Calculated properties

* SrZnB₂O₅ (C2, No. 5): r2SCAN+D4 (remark: without LO-TO splitting) highest optical phonon frequency at Γ 1368 cm^-1
* CdAl₂S₄ (P-42m, No. 111): MACE-MPA-0 (machine-learned potential) (remark: without LO-TO splitting) highest optical phonon frequency at Γ 444 cm^-1; vs experimental value: CdAl2S4 (I-4): highest zone-centre phonon 449 cm⁻¹ (single crystal, Raman scattering)
* RaCaSe₂ (R-3m, No. 166): SOGGA (remark: without LO-TO splitting) highest optical phonon frequency at Γ 201 cm^-1
* TaV₄W (F-43m, No. 216): DFT-PBEsol (remark: without LO-TO splitting) highest optical phonon frequency at Γ 422 cm^-1
* Sn3S2Se4 (P-3m1), +1.5% biaxial strain in the (0001) plane: PET-OMAD-S+D3(BJ) (machine-learned potential) (remark: doubtful: it relaxed to a cell whose proportions differ from the given one's by over 8%; without LO-TO splitting) highest optical phonon frequency at Γ 303 cm^-1
* Sc6AlN7 (Immm), +1.6% biaxial strain in the (001) plane: PET-OMAD-S (machine-learned potential) (remark: without LO-TO splitting) highest optical phonon frequency at Γ 683 cm^-1
* H2InCl5 (P1): r2SCAN+D3(BJ) (remark: without LO-TO splitting) highest optical phonon frequency at Γ 2748 cm^-1
* TiAuGa (F-43m): DFT-PBEsol (remark: without LO-TO splitting) highest optical phonon frequency at Γ 230 cm^-1
* Cu₂Co₂PtNi (P4/mmm, No. 123), +1% biaxial strain in the (001) plane: EAM (force field) (remark: without LO-TO splitting) highest optical phonon frequency at Γ 284 cm^-1
* VCrNi₈ (P4/m, No. 83), -1.2% biaxial strain in the (001) plane: DFT-r2SCAN (remark: without LO-TO splitting) highest optical phonon frequency at Γ 288 cm^-1
* LuTaN₂ (P6₃/mmc, No. 194): HISS (remark: without LO-TO splitting) highest optical phonon frequency at Γ 719 cm^-1
* Ba₄Hf₃SnO₁₂ (P4/mmm, No. 123): DFT-r2SCAN (remark: without LO-TO splitting) highest optical phonon frequency at Γ 731 cm^-1
* BaAs₂ (C2/c, No. 15): DFT-r2SCAN (remark: without LO-TO splitting) highest optical phonon frequency at Γ 163 cm^-1
* TiWCN (Pmn2₁, No. 31): DFT-PBEsol (remark: without LO-TO splitting) highest optical phonon frequency at Γ 737 cm^-1
* HfTa2 (P6/mmm): DFT-PBEsol (remark: without LO-TO splitting) highest optical phonon frequency at Γ 141 cm^-1
* Co₂Si (P-62m, No. 189): DFT-r2SCAN (remark: without LO-TO splitting) highest optical phonon frequency at Γ 525 cm^-1
* ZrCuInAl (Pmmm, No. 47): DFT-HSE06 (remark: without LO-TO splitting) highest optical phonon frequency at Γ 324 cm^-1
* KGeO2H (Cmcm): DFT-r2SCAN (remark: without LO-TO splitting) highest optical phonon frequency at Γ 2065 cm^-1
* Ga2Al2BAs5 (R3m), +1.5% biaxial strain in the (10-10) plane, other dimensions held: PET-OMat-S+D3(BJ) (machine-learned potential) (remark: without LO-TO splitting) highest optical phonon frequency at Γ 617 cm^-1
* BeAg₂GeSe₄ (I-4, No. 82): PET-OMat-S (machine-learned potential) (remark: without LO-TO splitting) highest optical phonon frequency at Γ 451 cm^-1
* Cd3SSe2 (P3m1): DFT-PBEsol (remark: without LO-TO splitting) highest optical phonon frequency at Γ 286 cm^-1
* MoO3-II (P21/m), +1.5% uniaxial strain along [001]: r2SCAN+rVV10 (remark: without LO-TO splitting) highest optical phonon frequency at Γ 1050 cm^-1; vs experimental value: unstrained MoO3 (orthorhombic alpha, Pnma): highest zone-centre phonon 994 cm⁻¹ (powder, micro-Raman)
* AgLuZn (P-62m, No. 189): DFT-HSE06 (remark: without LO-TO splitting) highest optical phonon frequency at Γ 171 cm^-1
* Ge9C (R3m), +1.6% uniaxial strain along [0001], other dimensions held: DFT-PBEsol (remark: without LO-TO splitting) highest optical phonon frequency at Γ 604 cm^-1